DFT results

Compound & Space group & System & Theory & V/N [Å^3/atom] & experiment \\
\hline
Mo3WS5Se3 & P3m1 & - & optB88-vdW & 20 & - \\
BaSrZr2O6 & Imm2 & - & rigid-ion Morse (force field) & 15 & - \\
RbLiTa2O6 & R32 & - & SevenNet-l3i5 (machine-learned potential) & 13 & - \\
Zr3SnS8 & Imm2 & - & r2SCAN+D3(BJ)-ATM & 23 & - \\
orthorhombic tridymite (SiO2) & C2221 & - & RPBE & 16 & volume = 15.08 Å³/atom (diffraction) \\
C15 NaAu2 & - & - & PET-MAD-S 1.6 (machine-learned potential) & 20 & volume = 20.16 Å³/atom (diffraction) \\
ordered Zr0.5Ti0.5N & C2/m & R-3m-type ordering & r2SCAN & 11 & - \\
LiMo3O4 & Cmmm & pressurized to 20 GPa & PBE & 9 & - \\
Zn8S7Se & P3m1 & at 10 GPa & Stillinger-Weber (force field) & 19 & - \\
ordered Mg0.5Zn0.5O & P3m1 & pressurized to 10 GPa & PBEsol & 11 & - \\
Ba2TiO4 & I4/mmm & - & PET-MAD-S 1.6 (machine-learned potential) & 15 & Ba2TiO4 (P21/c): volume = 17.61 Å³/atom (diffraction) \\
LaSc2BO6 & R32 & - & PBE & 12 & - \\
Fe7CoNi6 & P4/mmm & uniaxial strain ∥ [001]: +2.4% & MACE-MPA-0 (machine-learned potential) & 12 & - \\
CoNi3Ge2Si2 & P4mm & - & PBEsol & 12 & - \\
WGeSi & I4mm & - & LDA & 14 & - \\
Hf3TiN4 & P21/m & -2.4% biaxial strain in the (100) plane & PBEsol & 11 & - \\
Hf3SnO8 & Pmmm & - & PBEsol & 11 & - \\
hexagonal-diamond Ge & P63/mmc & - & Tersoff (force field) & 23 & Ge (Fd-3m): volume = 22.64 Å³/atom (298 K, diffraction) \\
LaAgOS & I-4m2 & - & PET-MAD-S 1.6 (machine-learned potential) & 20 & LaAgOS (P4/nmm): volume = 18.74 Å³/atom (diffraction) \\
Hf6AlBSb & P-6 & - & PBE & 20 & - \\
B2 IrAl & Pm-3m & at 2 GPa & PBE & 14 & - \\
SnMoSe4 & P2/m & - & rev-vdW-DF2 & 23 & - \\
Fe4Ni & C2/m & ε_biax = -1.5% in the (100) plane & PET-OMat-S (machine-learned potential) & 11 & - \\
InGa3P3As & Cm & -1% biaxial strain in the (001) plane & PBEsol & 22 & - \\
HfSi2N4 & Cc & pressurized to 6 GPa & SevenNet-0+D3(BJ) (machine-learned potential) & 10 & - \\
Au3CuSn4 & C2/m & -2% biaxial strain in the (001) plane & r2SCAN & 22 & - \\
B7N6P & I-4m2 & ε_biax = +2.25% in the (001) plane & PET-OMAD-S (machine-learned potential) & 7 & - \\
CaO2 & I4/mmm & - & PBEsol & 12 & - \\
Co2NiSi6 & I4/mmm & +1% biaxial strain in the (001) plane & PBEsol & 13 & - \\
KTlI2 & P-3m1 & - & PBE & 46 & - \\
Cu2CdSnO4 & P-3m1 & ε_biax = -0.75% in the (0001) plane & PBEsol & 14 & - \\
cubic Laves phase LaNi2 & - & ε_biax = -0.5% in the (110) plane & PBE & 17 & unstrained LaNi2 (Fd-3m): volume = 16.56 Å³/atom (diffraction) \\